Sc$_7$TiMo$_2$Al$_6$ (C2) | HSE06 | formation energy: -0.42 eV/atom
CoCu$_2$ (I4/mmm) | SevenNet-l3i5 (machine-learned potential) | formation energy: 0.10 eV/atom
MoRu$_2$Ni$_2$ (I4mm) | SevenNet-0 (machine-learned potential) | formation energy: 0.00 eV/atom
ordered PbSbO$_2$I$_{0.5}$Cl$_{0.5}$ (Amm2) | LDA | formation energy: -1.34 eV/atom
TlSe-type In$_{0.5}$Ga$_{0.5}$Te | PET-OMat-S (machine-learned potential) | formation energy: -0.31 eV/atom
ordered BaS$_{0.8}$Te$_{0.2}$ (I4/m) | PBEsol | formation energy: -2.04 eV/atom
Zr2Al3 (P4/m) | PET-OMAD-S (machine-learned potential) | formation energy: -0.49 eV/atom; vs experiment: Zr2Al3 (orthorhombic Zr2Al3 type (oF40), Fdd2): formation enthalpy -298 kJ/mol (298 K, solution calorimetry in liquid Al)
CrGaSe$_3$ (Cmc2$_1$), nanosheet, layer number N = 1 | r2SCAN+rVV10 | formation energy: -0.73 eV/atom
VNi2Si3 (P-4m2) | MS-PBEl (remark: doubtful: it includes the strain energy of another functional's geometry) | formation energy: -0.29 eV/atom
HfTa$_2$WC$_4$ (R3m) | r2SCAN | formation energy: -0.64 eV/atom
Sr4FeCo3N8 (Cm) | PET-OMat-S (machine-learned potential) | formation energy: -0.41 eV/atom
SrCaAuZn (Amm2) | r2SCAN | formation energy: -0.54 eV/atom
Pt$_7$AlGe$_2$ (I4/mmm) | MACE-MPA-0 (machine-learned potential) | formation energy: -0.53 eV/atom
Pt$_2$Ni$_3$ (I4/mmm) | r2SCAN | formation energy: -0.02 eV/atom
CaAgBi (Pnma) | r2SCAN+D3(BJ)-ATM | formation energy: -0.65 eV/atom
MnCo3Ni4Al8 (I4/mmm) | MACE-MPA-0 (machine-learned potential) | formation energy: -0.58 eV/atom
Cd$_3$Pb$_2$Sn$_3$S$_8$ (Pmm2) | PBEsol | formation energy: -0.48 eV/atom
La$_4$Y$_4$Sc (I4/mmm) | r2SCAN | formation energy: 0.05 eV/atom
Ba$_2$CuO$_4$ (I4/mmm) | r2SCAN+D3(BJ)-ATM | formation energy: -1.98 eV/atom
Ir$_2$S$_3$ (Pbcn) | mBEEF (remark: doubtful: it includes the strain energy of another functional's geometry) | formation energy: -0.29 eV/atom; vs experiment: formation enthalpy -234 kJ/mol
TaWSi$_4$ (P4/mmm) | r2SCAN+SOC | formation energy: -0.34 eV/atom
ordered Cd$_{0.5}$Hg$_{0.5}$S$_{0.25}$Se$_{0.75}$ (Amm2) | r2SCAN | formation energy: -0.49 eV/atom
Al$_8$N$_2$P$_4$SbAs (Fmm2) | PET-OMAD-S (machine-learned potential) | formation energy: -0.49 eV/atom
RhBiS (P2$_1$3) | HSE06 | formation energy: -0.59 eV/atom